compound  space group  experimental value  method  remark  theoretical bandgap energy [eV]
CaTiVO5  C2/c  -  r2SCAN+U  -  0.37
RuCuZn3  Cmcm  -  r2SCAN  -  0.00
MgGa2Te4  I-42m  -  HSE06  -  1.37
MgNiF6  R-3m  -  HSE06  -  4.25
MnH2P2O7  C2/c, No. 15  -  HSE06  -  5.82
TlIrF6  R-3  -  HSE06  -  1.59
CsCaDyBr6  P-31c  -  HSE06  4f levels left out  5.98
CmH2Br  R-3m, No. 166  -  HSE06  -  2.65
Bi5Ca8I  I-4, No. 82  -  r2SCAN+rVV10  -  1.30
Cr3Ta2Ge  P63/mmc, No. 194  -  r2SCAN  -  0.00
Al2Au2Ba  C2/c, No. 15  -  r2SCAN  -  0.00
Be4FeSi  F-43m, No. 216  -  HSE06  -  1.26
ordered Pt2Sn0.5Ge0.5  C2/c, No. 15  -  r2SCAN  -  0.00
CoNa2F4  Pbam, No. 55  -  HSE06  -  5.08
MoO2Br2  Cc  -  HSE06  -  2.13
AlCaLiF6  P-31c, No. 163  optical gap 11.07 eV (VUV absorption edge at 112 nm)  HSE06  -  10.22
SnSc2S4  Cmcm, No. 63  -  HSE06  -  1.22
Fe2Sr3O6  R-3c, No. 167  -  r2SCAN+U  -  1.64
YAuSi  Immm  -  HSE06  -  0.00
Cu2GeTe4  I-42m, No. 121  -  HSE06  -  0.00
Al2CO  I-42d, No. 122  -  HSE06  -  2.84
SnAu2Mg  Cmcm, No. 63  -  HSE06  -  0.00
BaSe2O5  C2/c, No. 15  -  HSE06  -  4.33
Mg2Pd3Si  Cmmm  -  HSE06  -  0.00